{"formula": "Zn2Cd2S3Se", "sg": "P2", "case": "Sb dopant on a Se site, site fraction 1/4", "xc": "r2SCAN+D3(BJ)-ATM", "net spin moment of the cell [μB]": 1, "largest spin moment on one atom [μB]": 0.257}
{"formula": "K2MnHgCl6", "sg": "P-1", "case": "I substituting for Cl (site 2 of 3), 1 in 18", "xc": "PBEsol+DMFT", "remark": "not the ground state", "largest lasting moment of a d shell in the paramagnet [μB]": 4.842, "largest instantaneous moment of a d shell [μB]": 4.858}
{"formula": "BiCaO2I", "sg": "Cmcm", "case": "(110) slab, 10.5-Å-thick slab", "xc": "DFT-r2SCAN", "electron affinity [eV]": 2.0}
{"formula": "CuMnBr6", "sg": "C2/m", "case": "Fe substituting for Cu, 1 in 4", "xc": "rVV10", "substitution energy [eV]": -0.8}
{"formula": "Zn2MgO3", "sg": "P3m1", "case": "Li dopant on a Zn site (site 4 of 4), site fraction 1/16", "xc": "rev-vdW-DF2", "remark": "doubtful: it includes the strain energy of another functional's geometry", "substitution energy [eV]": 0.6}
{"formula": "RbGeF2Cl", "sg": "P2_1/m", "case": "O dopant on a Cl site, site fraction 1/6", "xc": "DFT-r2SCAN", "substitution energy [eV]": 0.4}
{"formula": "ZnCd6MgSe8", "sg": "P-42m", "case": "neutral Cd-site vacancy (site 1 of 3), 32-atom supercell, referenced to the pure elements", "xc": "DFT-r2SCAN", "defect formation energy [eV]": 4.0}
{"formula": "YBiO3", "sg": "Pna2_1", "experiment": "YBiO3 (defective fluorite-type cubic, Fm-3m): smallest direct gap = 3.6 eV (film, spectroscopic ellipsometry and optical transmission)", "xc": "DFT-PBEsol", "computed band gap [eV]": 3.0}